PET-MAD-S 1.6 (machine-learned potential) gives ordered Cd0.2Zn0.8S [No. 119] ((110) biaxial strain, ε∥ = +3%, ε⊥ = 0) an energy relative to the unstrained cell of 17.25 meV/atom and a mean in-plane stress, positive in tension of 4.167 GPa. GGA-PBEsol predicts that Sr2LaNbO6 [Pmm2] (+3% biaxial strain in the (001) plane) has a calculated band gap of 2.35 eV. LDA (VWN) gives CoLa2O6Ti [No. 225] a calculated band gap of 0.00 eV. revPBE gives Ta [Im-3m] (at 4.5 GPa) a calculated band gap of 0.00 eV. Measurements on Ta (Im-3m) at ambient pressure find a band gap of 0 eV (a metal, no gap). GFN1-xTB (tight binding) predicts that 15R-carborundum [No. 160] (-1.5% biaxial strain parallel to (0001)) has a volume of 11.0 Å³ per atom. In experiments on unstrained SiC (P3m1), the volume is 10.35 Å³/atom (diffraction). AM05 predicts that sodium manganese(III) oxide (NaMnO2) [No. 2] (external pressure of 4.5 GPa) has a mean electron effective mass of 1.30 electron masses. GW (G₀W₀@PBE) predicts that half-Heusler FeSbTa ((001) biaxial strain, ε∥ = +1%, ε⊥ = 0) has a calculated smallest direct gap of 1.010 eV. GGA-PBE gives Ga2In2P3Sb [No. 35] (atomic ordering with Imm2 symmetry) (remark: doubtful: so small a gap may close between the k-points) a calculated band gap of 0.06 eV.